Calculated properties

InB5P6 (space group R3, #146)
functional: PET-OMat-S (machine-learned potential)
V/N: 13.7 Å^3/atom

Y3AlN (space group Pm-3m), +1.6% biaxial strain in the (111) plane
functional: DFT (r2SCAN)
V/N: 22.2 Å^3/atom

Ga5InSb6 (space group P3m1, #156)
functional: DFT (r2SCAN)
V/N: 29.9 Å^3/atom

In2O3 (diindium trioxide) (space group P6_3/mmc, #194), pressurized to 4 GPa
functional: mBEEF
V/N: 13.2 Å^3/atom
experimental value: In2O3 (R-3c) at ambient pressure: volume = 12.61 Å³/atom (diffraction)

Ti2ZrO6 (space group Cm, #8), pressurized to 10 GPa
functional: CHGNet 0.3.0 (machine-learned potential)
V/N: 11.3 Å^3/atom

Al2Ga2In3N7 (space group I-4m2, #119)
functional: PET-OMAD-S (machine-learned potential)
V/N: 12.7 Å^3/atom

HfZr4Ag (space group P4/mmm)
functional: DFT (r2SCAN)
V/N: 22.1 Å^3/atom

CoAgCuBr4 (space group I-4, #82), uniaxially strained by -1.5% along [110]
functional: r2SCAN+rVV10
V/N: 26.4 Å^3/atom

ZnMoO4 (zinc molybdenum oxide) (space group I4_1/a, #88)
functional: DFT (r2SCAN)
V/N: 11.2 Å^3/atom
experimental value: ZnMoO4 (P-1): volume = 14.27 Å³/atom (diffraction)

Al6NP5 (space group P3m1, #156)
functional: GFN1-xTB (tight binding)
V/N: 20.1 Å^3/atom

Sr2FeAuP2 (space group P-6m2)
functional: hybrid DFT (HSE06)
remark: not the ground state; doubtful
V/N: 22.8 Å^3/atom

Ga2PtRhTi2 (space group P-6m2, #187), under biaxial strain of +2.4% in the (0001) plane
functional: DFT (r2SCAN)
V/N: 15.2 Å^3/atom

Ga3InP2As2 (space group Cm, #8)
functional: hybrid DFT (HSE06)
V/N: 22.9 Å^3/atom

AlGaN2 (space group P3m1), 2 + 2 superlattice
functional: DFT (PBEsol)
V/N: 10.9 Å^3/atom

NbN (niobium(III) nitride) (space group Pm-3m, #221)
functional: AM05
V/N: 12.5 Å^3/atom
experimental value: NbN (Fm-3m): volume = 10.52 Å³/atom (diffraction)

BaAuInGa2 (space group Imm2)
functional: DFT (r2SCAN)
V/N: 24.3 Å^3/atom

Ti2ZrHfN4 (space group Cmmm, #65)
functional: PET-OMAD-S (machine-learned potential)
V/N: 10.5 Å^3/atom

ordered In0.5Al0.5P (space group R3m, #160), under biaxial strain of +1% in the (11-20) plane
functional: GFN1-xTB (tight binding)
V/N: 24.2 Å^3/atom

In2Al2P3Sb (space group R3m), +2% biaxial strain in the (11-20) plane
functional: hybrid DFT (HSE06)
V/N: 25.8 Å^3/atom

AlZnNi3Sr (space group P2/m, #10)
functional: DFT (r2SCAN)
V/N: 15.7 Å^3/atom

GaAl2MoSc2 (space group C2/m, #12)
functional: DFT (LDA)
V/N: 16.9 Å^3/atom

Ge2CN4 (space group Aea2, #41)
functional: optB88-vdW
V/N: 14.7 Å^3/atom

Cu2PdZn (space group P4/mmm, #123)
functional: r2SCAN+SOC
V/N: 12.8 Å^3/atom

Li3Pt (space group Pmmm, #47)
functional: DFT (LDA)
V/N: 13.8 Å^3/atom

Ga2Cs2As2O (space group C2/m, #12)
functional: SevenNet-l3i5 (machine-learned potential)
V/N: 28.3 Å^3/atom

SnSi3O8 (space group P2/m)
functional: DFT (PBEsol)
V/N: 8.9 Å^3/atom

AlInCaCl5F (space group P1, #1)
functional: hybrid DFT (HSE06)
V/N: 27.2 Å^3/atom

ZrSi4C5 (space group P3m1, #156)
functional: SevenNet-0 (machine-learned potential)
V/N: 11.6 Å^3/atom

Zn2SrK2S4 (space group C2/m, #12)
functional: MACE-MPA-0 (machine-learned potential)
V/N: 26.3 Å^3/atom

Ti2AuC (space group R3m)
functional: hybrid DFT (HSE06)
V/N: 13.7 Å^3/atom

VMnAl2 (space group F-43m), -3% uniaxial strain along [110]
functional: hybrid DFT (HSE06)
V/N: 12.5 Å^3/atom

BaLuTe2 (space group P4/mmm)
functional: DFT (r2SCAN)
V/N: 35.0 Å^3/atom